{"compound": "MgAg2SnTe4", "space_group": "I-4", "method": "PBEsol", "remark": "without LO-TO splitting", "highest-frequency Γ mode without LO–TO splitting [1/cm]": 245}
{"compound": "TiSSe", "space_group": "P63mc", "method": "PBEsol+DMFT", "largest local d moment surviving at long times in the paramagnet [μB]": 0.042, "maximum short-time (τ = 0) d-shell moment [μB]": 1.457, "m*/m_band": 1.091}
{"compound": "RbNa2H3", "space_group": "Immm", "system": "on the lattice of CsNa2H3", "method": "r²SCAN", "static dielectric constant ε_0": 11.2}
{"compound": "Y3ScO6", "space_group": "R-3", "system": "+2% uniaxial strain along [11-20]", "method": "r2SCAN+D3(BJ)", "strain energy E_s [meV per atom]": 3.306, "uniaxial stress (tension positive) [GPa]": 3.797}
{"compound": "ZnS (zinc monosulfide)", "space_group": "P3m1", "system": "-1.5% biaxial strain in the (10-10) plane", "method": "r²SCAN", "remark": "without LO-TO splitting", "highest-frequency Γ mode without LO–TO splitting [1/cm]": 350, "experiment": "unstrained ZnS (F-43m): highest zone-centre phonon 277 cm⁻¹ (Raman scattering at room temperature)"}
{"compound": "SrLiZn", "space_group": "P4/nmm", "method": "PBEsol", "formation energy per atom [eV atom⁻¹]": -0.08}
{"compound": "InGa2AlN2P2", "space_group": "Pm", "method": "HISS", "theoretical band gap [eV]": 0.17}
{"compound": "ZnAlBO4", "space_group": "I-4", "system": "+1.6% biaxial strain in the (001) plane", "method": "vdW-DF3-opt1", "volume per atom [Å^3/atom]": 10.3}